Calculated properties

Within HSE06 hybrid DFT, w-Al0.67Sc0.33N:Lu with Lu at 8.33% of cation sites (zero pressure, one Al28Sc16Lu4N48 SQS) (remark: this method missed its lab check) is found to have a calculated energy band gap (counting any defect levels) of 4.45 eV.
Pca2₁ HfO2 with 6.25% Nd on cation sites, compensated by vacancies on 1.56% of O sites ((111) layer biaxially strained by 0%, one Hf30Nd2O63 quasirandom cell, no configurational averaging) was studied in DFT (PBEsol) (remark: not checked against measurements; 4f levels left out), where its calculated energy band gap (counting any defect levels) equals 3.41 eV.
the perovskite polymorph of SrTiO3 (epitaxial (110) film at +1% misfit strain, monoclinic Cc) was studied in HSE06 on r²SCAN+rVV10 geometries (remark: not checked against measurements; its symmetry isn't settled), where its calculated energy band gap equals 3.46 eV.
orthorhombic perovskite sodium tantalate in Pnma, orthorhombic was studied in r²SCAN+rVV10 (remark: this method missed its lab check), where its calculated energy band gap equals 3.29 eV. Experimentally, it has a band gap of 4.0 eV (perovskite, powder, diffuse reflectance).
Within HSE06 hybrid DFT, polar o-phase (Pca21) ZrO2 containing uncompensated O vacancies at a site concentration of 1.56% (Zr32O63 cell at its equilibrium lattice parameters) (remark: not checked against measurements) is found to have a calculated energy band gap (counting any defect levels) of 2.30 eV.
Within r2SCAN meta-GGA, calcium-doped tetragonal ZrO2 (space group P42/nmc) with Ca on 6.25% of its cation sites and compensating vacancies on 3.12% of its O sites (zero pressure, one Zr30Ca2O62 SQS) (remark: not checked against measurements) is found to have a calculated energy band gap (counting any defect levels) of 4.49 eV.
Within HSE06 on r²SCAN+rVV10 geometries, polar orthorhombic (Pca21) HfO2 with Y on 18.8% of the cation sites and compensating vacancies on 4.69% of the O sites (stress-free, one quasi-random Hf26Y6O61 cell) (remark: not checked against measurements; the polar phase is strongly distorted) is found to have a calculated energy band gap (counting any defect levels) of 5.55 eV.
Within DFT (PBEsol), B1 MgO with 12 substitutional Be on the Mg sublattice per 16-formula-unit supercell (most stable configuration found, fully relaxed cell, I4132 symmetry) (remark: not checked against measurements; the rock-salt cell is probably only metastable; the structure is a saddle, not a minimum) is found to have a calculated energy band gap of 6.57 eV.